| Compound | Space group | Functional | Remark | Result | measured |
|---|---|---|---|---|---|
| tetragonal PdCaH2 | P4/mmm | the RPA on formation and cohesion (on PBE's orbitals) | - | RPA-calculated E_form -0.50 eV per atom; atomisation energy per atom within the random phase approximation (RPA) 2.94 eV per atom | - |
| cubic SnNi2Li | Fm-3m | the RPA on formation and cohesion (on PBEsol's orbitals) | from white Sn | RPA-calculated E_form -0.30 eV per atom | - |
| Li2SrSiO4 | P3121 | the RPA on formation and cohesion (on PBEsol's orbitals) | - | RPA-calculated E_form -2.91 eV per atom; atomisation energy per atom within the random phase approximation (RPA) 5.20 eV per atom | - |
| orthorhombic Be2PN3 | Cmc2_1 | the RPA on formation and cohesion (on PBE's orbitals) | - | RPA-calculated E_form -1.08 eV per atom; atomisation energy per atom within the random phase approximation (RPA) 5.11 eV per atom | - |
| rhombohedral GaLi8Ge | R-3m | the RPA on formation and cohesion (on PBEsol's orbitals) | - | RPA-calculated E_form -0.25 eV per atom; atomisation energy per atom within the random phase approximation (RPA) 2.05 eV per atom | - |
| monoclinic CsSe3Cl | P2 | the RPA on formation and cohesion (on PBEsol's orbitals) | - | RPA-calculated E_form -0.84 eV per atom; atomisation energy per atom within the random phase approximation (RPA) 2.56 eV per atom | - |
| NiRhAs | P4/nmm | the RPA on formation and cohesion (on PBEsol's orbitals) | - | RPA-calculated E_form -0.40 eV per atom | - |
| Pd2CuSn | Fm-3m | the RPA on formation and cohesion (on PBEsol's orbitals) | from white Sn | RPA-calculated E_form -0.49 eV per atom | - |
| monoclinic PtLa2Si2 | C2/m | the RPA on formation and cohesion (on PBEsol's orbitals) | - | RPA-calculated E_form -0.95 eV per atom | - |
| orthorhombic ScYO3 | Pnma | the RPA on formation and cohesion (on PBEsol's orbitals) | - | RPA-calculated E_form -3.84 eV per atom; atomisation energy per atom within the random phase approximation (RPA) 6.81 eV per atom | - |
| monoclinic SnPtSc2 | P2_1/m | the RPA on formation and cohesion (on PBEsol's orbitals) | from white Sn | RPA-calculated E_form -1.03 eV per atom | - |
| Ni3Si | Pm-3m | the RPA on formation and cohesion (on PBEsol's orbitals) | - | RPA-calculated E_form -0.40 eV per atom | formation enthalpy -148.5 kJ/mol, or -0.3848 eV/atom (L12) |
| epsilon-TiH2 | - | the RPA on formation and cohesion (on PBE's orbitals) | - | RPA-calculated E_form -0.45 eV per atom; atomisation energy per atom within the random phase approximation (RPA) 3.49 eV per atom | formation enthalpy -144.3 kJ/mol (298.15 K); TiH2 (phase not stated): cohesive energy 3.59 eV per atom |
| cubic YLiRb2F6 | Fm-3m | the RPA on formation and cohesion (on PBEsol's orbitals) | - | RPA-calculated E_form -3.52 eV per atom; atomisation energy per atom within the random phase approximation (RPA) 4.58 eV per atom | - |
| trigonal Sn5Li13 | P-3m1 | the RPA on formation and cohesion (on r2SCAN's orbitals) | from white Sn | RPA-calculated E_form -0.45 eV per atom | - |
| tetragonal GaPd2 | I4/mmm | the RPA on formation and cohesion (on PBEsol's orbitals) | - | RPA-calculated E_form -0.61 eV per atom; atomisation energy per atom within the random phase approximation (RPA) 3.85 eV per atom | GaPd2 (Pnma): formation enthalpy -193.2 kJ/mol (powder, direct synthesis calorimetry) |